Simulation summary

## RbAu (rubidium auride) (space group Pm-3m)
r2SCAN+rVV10 results
theoretical electronic band gap: 0.3 eV

## CsGaTeS (space group Immm)
DFT-HSE06 results
theoretical electronic band gap: 2.1 eV

## LuOF (lutetium oxyfluoride) (space group I41md)
DFT-HSE06 results
theoretical electronic band gap: 5.7 eV

## α-Sr2VO4 (space group I4/mmm)
DFT-r2SCAN results
theoretical electronic band gap: 0.0 eV
lab value: Sr2VO4 (I4/mmm): band gap = 0.2 eV (film, optical conductivity)

## LaYCl3 (space group C2/m)
HSEsol results
theoretical electronic band gap: 1.1 eV

## Th(CO3)(TeO3) (space group P21/c)
DFT-HSE06 results
theoretical electronic band gap: 5.4 eV

## Ir3PdP (space group P4/nmm)
DFT-r2SCAN results
theoretical electronic band gap: 0.0 eV

## Cs2BiAuF6 (space group Fm-3m)
DFT-HSE06 results
theoretical electronic band gap: 2.7 eV

## KCa2CuO2Cl3 (space group Amm2)
DFT-r2SCAN results
theoretical electronic band gap: 0.8 eV

## Cs2ScInBr6 (space group Fm-3m)
DFT-HSE06 results
theoretical electronic band gap: 3.2 eV

## K2TeO3 (potassium tellurite) (space group Cm)
DFT-HSE06 results
theoretical electronic band gap: 4.4 eV

## NaLiAgSb (space group F-43m)
DFT-HSE06 results
theoretical electronic band gap: 0.6 eV